Calculated properties

Within DFT (r2SCAN), cubic LuScC (space group No. 216) is found to have a theoretical band gap E_g of 0.0 eV.
The (100) surface of monoclinic Mg3Sc2GeS4 (space group No. 8) was studied in DFT (r2SCAN), where its surface energy σ equals 0.6 J/m^2.
Within hybrid DFT (HSE06), hexagonal-diamond Ge (space group P63/mmc) is found to have a theoretical minimum direct energy gap of 0.39 eV and a theoretical electronic band gap E_g with SOC included of 0.28 eV.
Within r²SCAN+U, monoclinic PbCu6MnW8O32 (space group No. 5) is found to have a ΔE vs. competing phases of 34 meV atom⁻¹.
trigonal Zr30NiIn4CBi18 (space group No. 157) was studied in DFT (r2SCAN), where its total magnetic moment per atom equals 0.0 μB per atom.
orthorhombic KInGe4Se6S4 (space group No. 20) was studied in r²SCAN+rVV10, where its ΔH_f equals -0.5 eV/atom.
Within hybrid DFT (HSE06), tetragonal CaTiO3 (space group I4/mcm) is found to have a theoretical band gap E_g of 3.8 eV. In the lab, CaTiO3 (Pnma) shows a band gap of 3.2 eV (powder, 295 K, UV-vis absorption).
ZrTe3 (space group P21/m) was studied in r²SCAN+rVV10, where its B_0 equals 34 GPa.
hexagonal CaZn3Al2 (space group No. 191) was studied in DFT (r2SCAN), where its B_0 equals 67 GPa.
tetragonal Hg2SnSe4 (space group No. 82) was studied in r²SCAN+rVV10, where its theoretical band gap E_g equals 0.6 eV.
Within hybrid DFT (HSE06), orthorhombic InS (space group No. 58) is found to have a theoretical minimum direct energy gap of 2.55 eV and a theoretical electronic band gap E_g with SOC included of 2.20 eV. Measurements on InS (Pnnm) find a smallest direct gap of 2.58 eV (orthorhombic, single crystal, 10 K, optical absorption) and a band gap of 1.9 eV (orthorhombic).
Within DFT (r2SCAN), CaPtIn2 (space group Cmcm) is found to have a volume per atom of 23 A^3/atom.